Task: estimate the LDA result for Ba₃SrO₂Cl₄ in No. 8.
Answer: theoretical band gap 3.3 eV

Task: estimate the PET-OMAD-S (machine-learned potential) result for GaIn₂BN₄ in No. 156.
Answer: volume 12 Å³ per atom

Q: What does HSE06 give for LiOsO₃ in No. 167?
A: The theoretical band gap is 0.0 eV.

Q: What does LDA give for HfN in F-43m?
A: The volume is 14 Å³ per atom.
In the lab, HfN (Fm-3m) shows a volume of 11.53 Å³/atom (diffraction).

Task: estimate the PBEsol result for 3C-SiC in F-43m (remark: doubtful: it includes the strain energy of another functional's geometry).
Answer: energy relative to the P3m1 structure 0.99 meV/atom

Task: estimate the r2SCAN result for ordered CdSe₀.₂₅Te₀.₇₅ in No. 6.
Answer: theoretical smallest direct gap 0.933 eV

Q: What does PET-MAD-S 1.6 (machine-learned potential) give for Si5GeN8 in Pm (+1.2% uniaxial strain along [010])?
A: The energy relative to the unstrained cell is 2.068 meV/atom and the uniaxial stress, positive in tension is 5.311 GPa.

Q: What does LDA give for WMoS4 in P-6m2?
A: The formation energy is -1.1 eV per atom.